crystal, symmetry, experiment, functional, formation energy per atom [eV/atom]
dimanganese arsenide, No. 62, -, r2SCAN, -0.34
Pb2OsO6, P42/mnm, -, r2SCAN, -1.08
Zr₄Ge₅As, No. 63, -, r2SCAN, -0.77
ferric oxide, No. 61, "Fe2O3 (hematite, R-3c): formation enthalpy -196.5 kcal/mol (298 K)", r2SCAN+U, -1.67
MgPdCd₂, No. 123, -, PBEsol, -0.34
TaWO₅, No. 15, -, r2SCAN+U, -2.63
Al₆CrV₄SiO₂₄, No. 1, -, r2SCAN, -2.78
molybdenum trioxide, No. 146, "MoO3 (Pnma): formation enthalpy -745.3 kJ/mol (298 K, Kubaschewski thermochemical tables)", r2SCAN+U, -1.87
Hf₄Ga₃, No. 220, -, r2SCAN, -0.41
Mn6ZnB6, Cmmm, -, PBEsol, -0.44
K3SnCl5, P21/c, -, r2SCAN, -1.85
Cd2GeSiN4, Pc, -, HSE06, -0.30